Experimentally, ZnO (P63mc) at ambient pressure has a band gap of 3.4 eV. We ran HSE06@PBE on wurtzite zinc oxide (at a pressure of 8 GPa) and found that its theoretical direct band gap is 2.704 eV.
Measurements on BP (F-43m) find a smallest direct gap of 4.25 eV (film, photo- and electroreflectance). We ran PBE0 on zinc-blende boron phosphide (-3% (001) biaxial strain) and found that its theoretical direct band gap is 4.951 eV.